vanadium(III) oxide bromide, 2D sheet, +1% biaxial strain in its plane / GGA-PBEsol / magnetic moment: 0.67 Bohr magnetons per atom
MnSe2O6 (space group P21/c, monoclinic), -1.5% uniaxial strain along [001] / WC / magnetic moment: 0.33 Bohr magnetons per atom
MnPt6Ni5 (space group P4/mmm, tetragonal), +1% biaxial strain in the (001) plane / GGA-PBE / magnetic moment: 0.80 Bohr magnetons per atom
Fe6PdNi (space group P4/mmm, tetragonal), -1.5% biaxial strain in the (001) plane / GGA-PBEsol / magnetic moment: 2.12 Bohr magnetons per atom
chromium thiobromide (space group Pmmn, orthorhombic), -1.6% uniaxial strain along [001] / rev-vdW-DF2 / magnetic moment: 1.00 Bohr magnetons per atom [experiment: unstrained CrSBr (orthorhombic layered van der Waals, Pmmn): saturation moment per atom 0.9167 μB (single crystal, in a saturating field, magnetization)]
Sr2FeTaO6 (space group P4/mmm, tetragonal) / GGA-PBEsol / magnetic moment: 0.35 Bohr magnetons per atom
TaNb2TiCo8 (space group P3m1, trigonal) / LDA / magnetic moment: 0.14 Bohr magnetons per atom
CaCoO2 (space group P4/mmm, tetragonal) / GGA-PBE / magnetic moment: 0.41 Bohr magnetons per atom
lithium hexafluoromanganate(IV) (space group P42/mnm, tetragonal), -2.4% biaxial strain in the (001) plane / r2SCAN+rVV10 / magnetic moment: 0.33 Bohr magnetons per atom
L12 Fe3Ga (space group Pm-3m, cubic), +3% uniaxial strain along [001] / GGA-PBE / magnetic moment: 1.75 Bohr magnetons per atom
LiMnPO4 (space group I-4), on the lattice of LiCoPO4 / GGA-PBEsol / magnetic moment: 0.71 Bohr magnetons per atom
LaCrO3 (space group Pnma), spins ferromagnetic / PBE+U / magnetic moment: 0.60 Bohr magnetons per atom
ZnVO2S (space group P4/mmm, tetragonal) / GGA-PBE / magnetic moment: 0.14 Bohr magnetons per atom
calcite-type FeBO3 (space group R-3c) / HSE03 (remark: not the ground state) / magnetic moment: 1.00 Bohr magnetons per atom
RbCu2FeF6 (space group Fm-3m) / PBE+U / magnetic moment: 0.50 Bohr magnetons per atom
Zn2NiO3 (space group P-3m1, trigonal) / optB88-vdW / magnetic moment: 0.00 Bohr magnetons per atom
FeBiAsS (space group P4/nmm, tetragonal) / LDA / magnetic moment: 0.43 Bohr magnetons per atom
Mg6CdFeO8 (space group P4/mmm, tetragonal), +1% biaxial strain in the (001) plane / GGA-PBE / magnetic moment: 0.25 Bohr magnetons per atom
Pb3CoIrO6 (space group R-3c, rhombohedral) / r²SCAN / magnetic moment: 0.00 Bohr magnetons per atom
Fe3PdN (space group Pm-3m) / r²SCAN / magnetic moment: 1.76 Bohr magnetons per atom
CoCu9Al2 (space group P-3m1, trigonal), at 2.5 GPa / LDA (VWN) / magnetic moment: 0.11 Bohr magnetons per atom
WVO4 (space group I-4m2), started as I-4m2 / PBE+U / magnetic moment: 0.43 Bohr magnetons per atom
MnCoPd2 (space group Pmmm, orthorhombic), -0.5% uniaxial strain along [001] / AM05 / magnetic moment: 1.55 Bohr magnetons per atom
LiNiGa2 (space group Fm-3m, cubic), on the lattice of LiPtGa2 / GGA-PBEsol / magnetic moment: 0.00 Bohr magnetons per atom
Fe2Nb (space group P63/mmc, hexagonal), on the lattice of Fe2Mo / GGA-PBEsol / magnetic moment: 0.13 Bohr magnetons per atom
TiIrAl2 (space group I4/mmm, tetragonal) / LDA / magnetic moment: 0.32 Bohr magnetons per atom
Ca2FeSbO6 (space group P4/mmm, tetragonal) / GGA-PBE / magnetic moment: 0.38 Bohr magnetons per atom
NaVGe3O8 (space group P-1, triclinic) / r²SCAN / magnetic moment: 0.00 Bohr magnetons per atom
L21 MnPt2Al, on the lattice of MnAu2Al / GGA-PBEsol / magnetic moment: 1.06 Bohr magnetons per atom
FeB2SnO6 (space group P-1, triclinic) / r²SCAN / magnetic moment: 0.40 Bohr magnetons per atom
CrMn3O8 (space group C2/m, monoclinic), +0.8% uniaxial strain along [001] / optB88-vdW / magnetic moment: 0.09 Bohr magnetons per atom
FeCo2O4 (space group Imma) / r²SCAN / magnetic moment: 0.29 Bohr magnetons per atom [experiment: FeCo2O4 (spinel, Fd-3m): saturation moment per atom 0.14 μB (0 K)]